Calculated properties

crystal	symmetry	system	theory	remark	average volume per atom [Å³/atom]	experiment
SbAlP2	R3m	-	PET-OMAD-S (machine-learned potential)	-	25	-
TaNb3C2N2	R-3m	-1.6% biaxial strain in the (0001) plane	MACE-MPA-0 (machine-learned potential)	-	11	-
Dy11V4Hg9	Cmmm	-	PBE	-	25	-
Ni7AuIn4	P2/m	-	r2SCAN	-	14	-
cubic Cs2AgInBr6	-	-	SevenNet-0 (machine-learned potential)	-	35	-
rhombohedral BaTiO3	R3m	-0.5% uniaxial strain parallel to [0001]	PET-MAD-S 1.6 (machine-learned potential)	-	13	unstrained BaTiO3 (R3m): volume 12.85 Å³/atom (diffraction)
TaCoW2	F-43m	-	PBEsol	not the ground state	15	-
Tb6Gd2Ir5C12	C2/m	-	PBE+U	-	15	-
BiTaC2	P6_3mc	-	PET-OMAD-S+D3(BJ) (machine-learned potential)	doubtful: it relaxed to a cell whose proportions differ from the given one's by over 8%	17	-
Hf2Nb3CN4	Immm	-	PBE	-	11	-
TiSi2C3	P3m1	+1% uniaxial strain parallel to [0001]	PBE	-	11	-
InGa4N5	R3m	-	GFN1-xTB (tight binding)	-	14	-
LaCo7O12	Im-3	-	PBE+U	-	9	-
InGaSeTe	P-3m1	(0001) in-plane biaxial strain of -1%	optB88-vdW	-	31	-
TiMo3N4	P-3m1	(0001) in-plane biaxial strain of -2%	SevenNet-l3i5 (machine-learned potential)	-	10	-
omega-Ti	-	-	PBEsol	-	16	Ti (P63/mmc): volume 17.66 Å³/atom (diffraction)